First-principles data

MACE-MPA-0 (machine-learned potential) predicts that WNbMo3 in R3m (remark: without LO-TO splitting) has a highest zone-center phonon of 244 cm-1.
DFT-r2SCAN predicts that ordered CdS0.125Se0.875 in P3m1 (remark: without LO-TO splitting) has a highest zone-center phonon of 279 cm-1.
DFT-PBEsol predicts that Al2CO in R-3m (remark: without LO-TO splitting) has a highest zone-center phonon of 759 cm-1.
r²SCAN+D3(BJ) gives InGaSSe2 in R3m (remark: without LO-TO splitting) a highest zone-center phonon of 409 cm-1.
Stillinger-Weber (force field) gives Cd4Zn2Se5Te in P3m1 (under 1.5 GPa pressure) (remark: without LO-TO splitting) a highest zone-center phonon of 319 cm-1.
SOGGA predicts that cuprite (Cu2O) (shear strain of +4.5% between the [110] and [001] directions) (remark: without LO-TO splitting) has a highest zone-center phonon of 667 cm-1. Experiment gives unstrained Cu2O (cuprite, Pn-3m) a highest zone-centre phonon of 605 cm⁻¹ (single crystal, infrared reflectance with Kramers-Kronig transformation).
DFT-r2SCAN gives Cs2SnF3Br in I4mm (remark: without LO-TO splitting) a highest zone-center phonon of 466 cm-1.
DFT-r2SCAN gives PdCu2 in C2/m (uniaxially strained by +2.4% along [100]) (remark: without LO-TO splitting) a highest zone-center phonon of 238 cm-1.
DFT-PBEsol predicts that Ta2Ir in I4/mmm (lattice fixed to that of Zr2Ir) (remark: without LO-TO splitting) has a highest zone-center phonon of 125 cm-1.
DFT-PBEsol gives Al2B5N6P in R3m (+3% biaxial strain in (0001), no Poisson relaxation) (remark: without LO-TO splitting) a highest zone-center phonon of 1151 cm-1.
DFT-PBEsol gives Pt3S8 in R-3 (remark: without LO-TO splitting) a highest zone-center phonon of 444 cm-1.
SevenNet-0 (machine-learned potential) predicts that Rb2CsIrO6 in Fm-3m (remark: without LO-TO splitting) has a highest zone-center phonon of 692 cm-1.
DFT-r2SCAN predicts that tetragonal SrMoO4 (+3% (100) biaxial strain) (remark: without LO-TO splitting) has a highest zone-center phonon of 898 cm-1. As measured, unstrained SrMoO4 (I41/a) has a highest zone-centre phonon of 888 cm⁻¹ (spontaneous Raman).
DFT-PBEsol gives InCuS2 in P3m1 (remark: without LO-TO splitting) a highest zone-center phonon of 357 cm-1. Experiment gives InCuS2 (I-42d) a highest zone-centre phonon of 328 cm⁻¹ (infrared spectroscopy).
DFT-PBEsol gives Zn3MoN4 in I-42m (remark: without LO-TO splitting) a highest zone-center phonon of 835 cm-1.
DFT-r2SCAN gives Zr5Hg in P4/mmm (remark: without LO-TO splitting) a highest zone-center phonon of 190 cm-1.
DFT-PBEsol gives ZrIrCoAl in F-43m (remark: without LO-TO splitting) a highest zone-center phonon of 287 cm-1.
DFT-HSE06 predicts that Ba2ScTaO6 in I4/mmm (lattice fixed to that of Ba2YTaO6) (remark: without LO-TO splitting) has a highest zone-center phonon of 747 cm-1.
DFT-PBEsol gives K2SnBr4 in C2/m (remark: without LO-TO splitting) a highest zone-center phonon of 136 cm-1.
PET-OMAD-S+D3(BJ) (machine-learned potential) gives ordered Bi2Te1.5S1.5 in Pmn2_1 (shear strain of +2.25% between the [010] and [100] directions) (remark: doubtful: it relaxed to a cell whose proportions differ from the given one's by over 8%; without LO-TO splitting) a highest zone-center phonon of 255 cm-1.
DFT-PBEsol gives Hf2FeCoAl8 in I4/mmm (remark: without LO-TO splitting) a highest zone-center phonon of 424 cm-1.
rVV10 gives Sb2Se2Te in R3m (remark: without LO-TO splitting) a highest zone-center phonon of 178 cm-1.
HSE06+D3 gives α-CF4 (remark: without LO-TO splitting) a highest zone-center phonon of 1333 cm-1.
MACE-MPA-0+D3(BJ) (machine-learned potential) gives Ba3GeSe5 in I4/mcm (remark: without LO-TO splitting) a highest zone-center phonon of 286 cm-1.
DFT-r2SCAN gives CsAgHfF6 in P312 (remark: without LO-TO splitting) a highest zone-center phonon of 577 cm-1.
DFT (LDA) predicts that ordered Ga0.25In0.75Sb0.75As0.25 in Pmm2 (remark: without LO-TO splitting) has a highest zone-center phonon of 220 cm-1.
BEEF-vdW predicts that Mg2NiAg in Fm-3m (remark: without LO-TO splitting) has a highest zone-center phonon of 266 cm-1.
SevenNet-0 (machine-learned potential) predicts that ZrRu3B in Pm-3m (remark: without LO-TO splitting) has a highest zone-center phonon of 462 cm-1.
rVV10 predicts that TiPt2S2Se4 in P3m1 (-1.5% biaxial strain in (0001), no Poisson relaxation) (remark: without LO-TO splitting) has a highest zone-center phonon of 313 cm-1.
MACE-MPA-0+D3(BJ) (machine-learned potential) predicts that ordered In0.125Ga0.875Se0.75S0.25 in P3m1 (uniaxially strained by +2% along [11-20]) (remark: without LO-TO splitting) has a highest zone-center phonon of 303 cm-1.
DFT-PBEsol predicts that SrIrZn in Imma (remark: without LO-TO splitting) has a highest zone-center phonon of 196 cm-1.
MACE-MPA-0 (machine-learned potential) predicts that LiHf2Ti in P4/mmm (remark: without LO-TO splitting) has a highest zone-center phonon of 328 cm-1.